{"formula": "Sb2Te2O7", "sg": "C2/m", "xc": "r2SCAN+rVV10", "calculated Eg^dir [eV]": 2.770}
{"formula": "La4Ni3PtBi4", "sg": "No. 215", "xc": "MACE-MPA-0 (machine-learned potential)", "polycrystalline shear modulus in the Voigt-Reuss-Hill approximation [GPa]": 39.86, "E_Hill [GPa]": 103.4, "frequency of the highest optical mode at Γ in the computed cell [cm-1]": 134.3, "LaNiBi–LaPtBi mixing energy (F-43m endmembers as reference) [meV atom⁻¹]": 7.192, "VRH Poisson's ratio": 0.297, "longitudinal wave velocity of the polycrystalline aggregate [km/s]": 3.838}
{"formula": "NaAgYInI6", "sg": "No. 146", "case": "-1% biaxial strain in the (0001) plane", "xc": "DFT-HSE06", "calculated Eg^dir [eV]": 3.351, "energy relative to the unstrained structure [meV atom⁻¹]": 0.553, "average of the two in-plane principal stresses (tension taken as positive) [GPa]": -0.220}
{"formula": "K2RbSc3Te6", "sg": "No. 8", "xc": "DFT-PBEsol", "transverse sound velocity vt of the polycrystalline aggregate [km/s]": 2.019, "ΘD (elastic) [K]": 210.5}
{"formula": "TiCuZnAl", "sg": "No. 47", "xc": "DFT-PBEsol", "transverse sound velocity vt of the polycrystalline aggregate [km/s]": 3.177, "ΘD (elastic) [K]": 437.6}
{"formula": "Fr2MnI2Cl4", "sg": "No. 139", "xc": "HSEsol", "remark": "doubtful: the cells may differ in a second way, such as a distortion that only some of them made, so their differences needn't come from the stated change", "average volume per atom [Å³/atom]": 33}
{"formula": "MoAl2", "sg": "No. 123", "xc": "DFT-r2SCAN", "average volume per atom [Å³/atom]": 19}
{"formula": "TiTe2", "sg": "P63/mmc", "xc": "SCAN", "remark": "doubtful: it includes the strain energy of another functional's geometry", "formation energy [eV atom⁻¹]": -0.7, "observed": "TiTe2 (P-3m1): formation enthalpy = -50.9 kcal/mol"}
{"formula": "Pb2SnSSe2", "sg": "No. 164", "case": "+2% biaxial strain in the (10-10) plane, other dimensions held", "xc": "DFT-r2SCAN", "energy relative to the unstrained structure [meV atom⁻¹]": 8.371, "average of the two in-plane principal stresses (tension taken as positive) [GPa]": 2.303}
{"formula": "Sc3ZrCu2", "sg": "No. 123", "case": "-2.4% biaxial strain in the (001) plane", "xc": "DFT-r2SCAN", "average volume per atom [Å³/atom]": 19}
{"formula": "HfBi2", "sg": "No. 129", "xc": "LDA (VWN)", "density of electronic states g(E) within roughly 0.2 eV on either side of the Fermi level [states/eV per atom]": 0.412}
{"formula": "TaVTi4Ga2", "sg": "No. 139", "case": "-1% biaxial strain in the (001) plane", "xc": "DFT-r2SCAN", "strain component in the direction normal to (001) [%]": 1.582}
{"formula": "NbRuCuAl", "sg": "No. 216", "xc": "TPSS", "calculated Eg [eV]": 0.0}
{"formula": "Ta3InB", "sg": "Pm-3m", "case": "on the lattice of Zr3InB", "xc": "WC", "calculated Eg [eV]": 0.0}
{"formula": "GeSi11", "sg": "P3m1", "xc": "PET-MAD-S 1.6 (machine-learned potential)", "bulk modulus [GPa]": 86}
{"formula": "NbAs", "sg": "I41md", "xc": "vdW-DF3-opt2", "average volume per atom [Å³/atom]": 17, "observed": "volume = 17.39 Å³/atom (diffraction)"}